When Ni2AuPb in Fm-3m (on the lattice of Ni2AuSn) is calculated with DFT-PBEsol, the average distance from each atom to its closest neighbor is 2.647 Å and the average distance from the Pb site to its 8 nearest neighbors is 2.647 Å.
Measurements on CrN (Fm-3m) find a volume of 8.92 Å³/atom (diffraction). We ran PET-OMat-S (machine-learned potential) on rock salt CrN (remark: not the ground state) and found that its mean atomic volume is 8.8 Å³/atom.
We ran PBE+U on Mn2Ag4Rb2O5 in No. 14 and found that its calculated E_g sampled on the k-grid (possibly larger than the full-zone gap, set to 0 when less than 0.1 eV) is 0.73 eV.
We ran optB86b-vdW on Ge3Si3N8 in No. 9 (remark: doubtful) and found that its harmonic mean of the directional hole effective masses is 1.504 m_0.
We ran DFT-PBE on SnSi4Ge5 in No. 8 (+3.6% biaxial strain in the (010) plane) and found that its a-axis length is 13.89 Å, its cell length b is 3.993 Å, its unit cell dimension c is 10.27 Å, its crystal density is 3.980 g/cc, its average distance from each atom to its closest neighbor is 2.492 Å and its shortest Ge–neighbor distance in the first coordination shell is 2.468 Å.
We ran DFT (LDA) on TiHfBa2O6 in No. 123 (at 8 GPa) and found that its calculated direct band gap is 2.425 eV.
We ran DFT-r2SCAN on VEuSe4 in No. 141 (remark: doubtful) and found that its density of states within about 0.4 eV of the Fermi energy is 0.708 states/eV per atom and its spin polarization around the Fermi energy is 80.15 %.
We ran RPBE on HfTiCu2Ge2 in I4mm and found that its density of states within about 0.2 eV of the Fermi energy is 0.324 states/eV per atom.
We ran DFT (LDA) on TaRuO4 in No. 65 (remark: doubtful: it includes the strain energy of another functional's geometry) and found that its ΔH_f is -2.22 eV atom⁻¹.
We ran DFT-PBEsol on Al3GaN4 in No. 215 and found that its mean atomic volume is 10.7 Å³/atom.
We ran DFT-PBEsol on Pb5Si2C3 in No. 8 and found that its average distance from the Pb site to the atoms in its nearest-neighbour shell is 2.947 Å.
We ran DFT-PBEsol on Hf3Si3N8 in No. 146 and found that its crystal density is 7.569 g/cc, its average distance from each atom to its closest neighbor is 1.803 Å, its a-axis length is 9.133 Å, its unit cell dimension c is 6.667 Å and its average distance from the Hf site to its 4 nearest neighbors is 2.081 Å.
When AlInSe3 in No. 167 is calculated with DFT-PBE, the mean atomic volume is 23.6 Å³/atom.
We ran DFT-PBEsol on In3Cd2RhCe in No. 115 (+1% biaxial strain in the (100) plane) and found that its density of states within about 0.2 eV of the Fermi energy is 1.290 states/eV per atom, its spin polarization around the Fermi energy is 56.45 %, its highest spin moment of any atom is 0.525 μ_B, its strain energy is 1.828 meV per atom and its mean in-plane stress (negative in compression) is 1.458 GPa.
We ran HSE06@PBE on a two-dimensional (2D) nanosheet of MoWS4 (on the lattice of WMoSe4) and found that its EA is 4.41 eV.
We ran DFT-PBE on SnIn in No. 194 and found that its ΔH_f is 0.10 eV atom⁻¹.
Experimentally, unstrained GaN (zincblende, F-43m) has a band gap of 3.3 eV (direct). We ran DFT-r2SCAN on zinc blende GaN (+3% biaxial strain in the (110) plane) and found that its calculated E_g is 1.65 eV.
We ran DFT (LDA) on SnCo in No. 221 and found that its Debye characteristic temperature from elastic data is 250.5 K.
When VNbO4 in No. 65 (+2.25% uniaxial strain along [001], other dimensions held) is calculated with DFT-HSE06, the highest spin moment of any atom is 1.853 μ_B.
When MnCdTe2 in No. 8 (+1.5% shear strain between [100] and [010]) is calculated with HSEsol, the highest spin moment of any atom is 4.422 μ_B.
When TiNb2Sr3O9 in No. 164 (+0.75% uniaxial strain along [0001]) is calculated with DFT-PBEsol, the mean ε_trans is -0.234 %.
We ran rev-vdW-DF2 on PbBr2 in No. 64 (-1% biaxial strain in the (001) plane) and found that its distance from lead to the furthest atom in its first coordination sphere is 3.053 Å.
When AuSiAs in F-43m (on the lattice of NiSiAs) is calculated with MACE-MPA-0 (machine-learned potential) (remark: without LO-TO splitting), the highest phonon wavenumber at q = 0 (without LO–TO splitting) is 304 1/cm.
When H4FeMnO4 in No. 10 is calculated with r2SCAN+rVV10 (remark: not the ground state; doubtful: it includes the strain energy of another functional's geometry), the ΔH_f is -1.28 eV atom⁻¹.